Simulation summary

W2MoN3 (space group P-6m2) / r2SCAN (remark: without LO-TO splitting) / highest-frequency Γ mode without LO–TO splitting: 502 1/cm
InGaAl2N4 (space group Pm), +1.2% isotropic strain within the (010) plane / HSE06@PBE / computed minimum direct band gap: 2.669 eV
Zn5Sn7 (space group I4mm) / PBE / volume per atom: 24.0 Å³ per atom
NiAs-type MoN (space group P63/mmc), +0.5% biaxial strain in the (0001) plane / LDA / D(E) averaged from about 0.2 eV below to about 0.2 eV above EF: 0.465 states/eV per atom / mean Fermi speed: 6.955 10⁵ m/s
NiAs-type TiS, uniaxially strained by -0.8% along [0001] / PBEsol / volume per atom: 14.3 Å³ per atom; vs lab value: unstrained TiS (P63/mmc): volume = 15.18 Å³/atom (diffraction)
ordered Hf0.5Zr0.5O2 (space group Pc), uniaxially strained by +0.5% along [001] / PBE / hole effective mass mh* harmonically averaged over directions: 1.892 m0 / E_strain: 0.189 meV per atom / uniaxial stress (+ tensile, − compressive): 1.342 GPa
MoVSe4 (space group P-6m2), -1.5% isotropic strain within the (0001) plane / rev-vdW-DF2 / maximum local spin moment: 0.732 Bohr magnetons / E_strain: 5.924 meV per atom / average of the two in-plane principal stresses (tension taken as positive): -3.159 GPa
Ga2AlAs2Bi (space group I-4m2) / PBE+D3 (remark: doubtful) / GH: 31.31 GPa / E_VRH: 79.02 GPa / elastic constant C11: 102.4 GPa / elastic constant C12: 26.45 GPa / elastic constant C13: 40.26 GPa / elastic constant C33: 79.83 GPa
GaAlO3 (space group R-3), R-3 order with 25% unlike pairs / PBE / volume per atom: 9.4 Å³ per atom
MgTiO3 (space group P4mm) / PBEsol / computed minimum direct band gap: 3.185 eV; vs lab value: MgTiO3 (geikielite, R-3): band gap = 3.7 eV
In2NAs (space group R3m) / PBEsol / D(E) averaged from about 0.2 eV below to about 0.2 eV above EF: 0.197 states/eV per atom / mean Fermi speed: 3.639 10⁵ m/s
NaBiSn2O6 (space group P4mm), at 4.5 GPa / r2SCAN / hole effective mass mh* harmonically averaged over directions: 1.827 m0